{"formula": "NaIn2GaF6", "sg": "Fm-3m", "case": "neutral Ga-on-Na antisite, 40-atom cell", "xc": "HSE06", "theoretical largest Eg near the Fermi energy [eV]": 3.267, "theoretical occupied-unoccupied gap [eV]": 3.267}
{"formula": "Cd2HgS2Te", "sg": "Imm2", "case": "neutral Cd monovacancy (V_Cd), cell size N_atoms = 30", "xc": "mBEEF", "theoretical largest Eg near the Fermi energy [eV]": 0.887, "theoretical occupied-unoccupied gap [eV]": 0.000}
{"formula": "MgSc6HfN8", "sg": "C2/m", "case": "neutral N monovacancy (V_N) (next to 2 Hf and 4 Sc), cell size N_atoms = 48", "xc": "HSE06", "theoretical largest Eg near the Fermi energy [eV]": 0.495, "theoretical occupied-unoccupied gap [eV]": 0.000}
{"formula": "beta-AgAlO2", "xc": "DD-PBE0", "theoretical largest Eg near the Fermi energy [eV]": 3.191, "theoretical occupied-unoccupied gap [eV]": 3.191, "experimental value": "band gap = 2.83 eV"}
{"formula": "InAl3P3As", "sg": "Pmm2", "xc": "HISS", "theoretical largest Eg near the Fermi energy [eV]": 2.342, "theoretical occupied-unoccupied gap [eV]": 2.342}
{"formula": "Ba3SiO5", "sg": "I4/mcm", "case": "Co substitutional on Si (Co_Si), 1 in every 4 substituted", "xc": "HSE06", "remark": "doubtful", "theoretical largest Eg near the Fermi energy [eV]": 2.229}
{"formula": "Ga4TeS3", "sg": "Cm", "xc": "HSE06+D3(BJ)", "theoretical largest Eg near the Fermi energy [eV]": 1.914, "theoretical occupied-unoccupied gap [eV]": 1.914}
{"formula": "GdAlO3", "sg": "Imma", "case": "neutral Gd monovacancy (V_Gd), cell size N_atoms = 40", "xc": "HSE06", "remark": "doubtful", "theoretical largest Eg near the Fermi energy [eV]": 4.756, "theoretical occupied-unoccupied gap [eV]": 0.397, "total magnetization of the cell [μB]": 46, "maximum site-projected spin moment [μB]": 6.944, "experimental value": "undoped GdAlO3 (Pnma): optical gap = 7.08 eV (host exciton energy)"}
{"formula": "GeCu2O4", "sg": "Fddd", "case": "Mo substitutional on Ge (Mo_Ge), 1 in every 4 substituted", "xc": "HSE06", "theoretical largest Eg near the Fermi energy [eV]": 2.023, "theoretical occupied-unoccupied gap [eV]": 0.142, "total magnetization of the cell [μB]": 0.000, "maximum site-projected spin moment [μB]": 0.717}
{"formula": "K2TeBr4I2", "sg": "I4/m", "case": "Bi substitutional on Te (Bi_Te), 1 in every 4 substituted", "xc": "RS-DDH", "theoretical largest Eg near the Fermi energy [eV]": 2.105, "total magnetization of the cell [μB]": 1, "maximum site-projected spin moment [μB]": 0.132}
{"formula": "HgB4O7", "sg": "Pmn21", "xc": "PBEsol+D3", "theoretical largest Eg near the Fermi energy [eV]": 3.910, "theoretical occupied-unoccupied gap [eV]": 2.106}
{"formula": "A-type Y2O3", "sg": "P-3m1", "case": "P substituting for O (6-fold site), 1 in 18", "xc": "AM05", "theoretical largest Eg near the Fermi energy [eV]": 2.556, "theoretical occupied-unoccupied gap [eV]": 0.000, "experimental value": "undoped Y2O3 (Ia-3): band gap = 5.8 eV"}
{"formula": "Hg3S2F2", "sg": "I213", "xc": "r²SCAN+rVV10", "theoretical largest Eg near the Fermi energy [eV]": 2.407, "theoretical occupied-unoccupied gap [eV]": 2.407}
{"formula": "Cd4ZnSeTe4", "sg": "I-4m2", "case": "neutral Cd-on-Te antisite (Cd_Te) (next to 2 Cd and 2 Zn), cell size N_atoms = 30", "xc": "r²SCANh", "theoretical largest Eg near the Fermi energy [eV]": 0.814, "theoretical occupied-unoccupied gap [eV]": 0.814}
{"formula": "HoOH", "sg": "F-43m", "case": "N substitutional on O (N_O), dopant: N, 25%", "xc": "PBEsol", "theoretical largest Eg near the Fermi energy [eV]": 0.248, "theoretical occupied-unoccupied gap [eV]": 0.000}
{"formula": "BaZrSiO5", "sg": "C2/c", "case": "neutral Ba-on-Zr antisite (Ba_Zr), cell size N_atoms = 32", "xc": "HSE06", "theoretical largest Eg near the Fermi energy [eV]": 3.128, "theoretical occupied-unoccupied gap [eV]": 2.195, "total magnetization of the cell [μB]": 2, "maximum site-projected spin moment [μB]": 0.693}
{"formula": "Mg3Hg2ZnTe6", "sg": "P3m1", "xc": "HSE06", "theoretical largest Eg near the Fermi energy [eV]": 1.003, "theoretical occupied-unoccupied gap [eV]": 1.003}
{"formula": "Cd4HgS2Se3", "sg": "P1", "case": "neutral Hg interstitial, 30-atom cell", "xc": "HSE06", "theoretical largest Eg near the Fermi energy [eV]": 0.859, "theoretical occupied-unoccupied gap [eV]": 0.859}
{"formula": "Ag8Cd4Sn4Te15Se", "sg": "Cm", "xc": "revPBE0", "theoretical largest Eg near the Fermi energy [eV]": 1.284, "theoretical occupied-unoccupied gap [eV]": 1.284}
{"formula": "CsSnSb", "sg": "P63mc", "xc": "HSE06", "theoretical largest Eg near the Fermi energy [eV]": 0.533, "theoretical occupied-unoccupied gap [eV]": 0.533}
{"formula": "Cs4HClBr2", "sg": "P2/m", "case": "I substitutional on Br (I_Br) (site 2 of 2), 1 in every 8 substituted", "xc": "DD-r²SCANH", "theoretical largest Eg near the Fermi energy [eV]": 6.019, "theoretical occupied-unoccupied gap [eV]": 6.019}
{"formula": "ilmenite-type LiNbO3", "sg": "R-3", "case": "Se substitutional on O (Se_O), 1 in every 24 substituted", "xc": "PBEsol", "theoretical largest Eg near the Fermi energy [eV]": 2.510, "theoretical occupied-unoccupied gap [eV]": 2.510, "experimental value": "undoped LiNbO3 (R3c): optical gap = 3.9 eV (single crystal)"}
{"formula": "K2TlCl3", "sg": "Immm", "xc": "TPSSh", "theoretical largest Eg near the Fermi energy [eV]": 4.868, "theoretical occupied-unoccupied gap [eV]": 4.868}
{"formula": "CdHg2S3", "sg": "I-4m2", "case": "neutral Hg monovacancy (V_Hg), cell size N_atoms = 30", "xc": "r²SCANh", "remark": "doubtful: the moment doesn't fit the electron count, so bands are partly filled on this k-mesh", "theoretical largest Eg near the Fermi energy [eV]": 0.870, "theoretical occupied-unoccupied gap [eV]": 0.000, "total magnetization of the cell [μB]": 0.750, "maximum site-projected spin moment [μB]": 0.055}